Calculated properties

r2SCAN gives Pr4N2Se3 (C2/c) a mean Bader charge (Pr) of 1.89 e, a mean Bader charge (N) of -1.75 e and a mean Bader charge (Se) of -1.36 e.
r2SCAN predicts that iridium-193 Mössbauer spectra of Dy3Ir4Ge13 (Pm-3n) has an isomer shift against Ir metal (Ir) of -0.07 mm/s.
r2SCAN gives TaBe12 (I4/mmm) a shear modulus of 152 GPa, a Young's modulus of 335 GPa, a Poisson ratio of 0.10, a density of 4.29 g/cm³, a hydrostatic bulk modulus of 140 GPa and a universal anisotropy index of 0.23. In the lab, it shows a Young's modulus of 310 GPa (ceramic, 298 K) and a density of 4.18 g/cm³ (given as specific gravity).
r2SCAN predicts that La7Os4C9 (C2/m) has an electrons per atom (filled shells, La 5d) of 2.0, a band centre from the Fermi level (filled shells, La 5d) of -2.83 eV, an electrons per atom (filled shells, La 4f) of 0.2, a band centre from the Fermi level (filled shells, La 4f) of -2.19 eV, an electrons per atom (filled shells, Os 5d) of 6.6 and a band centre from the Fermi level (filled shells, Os 5d) of -3.50 eV.
r2SCAN predicts that V3Pd (Cmmm) has an interband ε2 (3 eV) of 23 and an interband ε2 (5 eV) of 7.9.
r2SCAN predicts that Y[B(OH)4](SO4)·2H2O (P-1) has a r2SCAN gap without the coupling of 6.24 eV.
r2SCAN gives V4Fe3Co (P4/mmm) a volume of 12.4 Å³/atom.
HSE06 predicts that Cs2KSmCl6 (Fm-3m) (remark: 4f levels left out) has a calculated band gap of 6.54 eV.
r2SCAN predicts that V15Ru (Pm-3m) has a formation energy of -0.10 eV/atom.
r2SCAN gives Tb9Sb5O5 (P4/n) a volume of 22.8 Å³/atom. Measurements on it find a volume of 22.62 Å³/atom (296 K, diffraction).
r2SCAN predicts that Li3AmP2 (P-3m1) has a nearest neighbours (Li–P) of 2.50 Å, a nearest neighbours (Li–Li) of 2.59 Å and a nearest neighbours (Am–P) of 2.94 Å.
r2SCAN predicts that La2Pd4CuSn3 (P-4m2) has a mean Bader basin volume (La) of 23.2 Å³, a mean Bader basin volume (Pd) of 22.3 Å³, a mean Bader basin volume (Cu) of 16.0 Å³ and a mean Bader basin volume (Sn) of 22.1 Å³.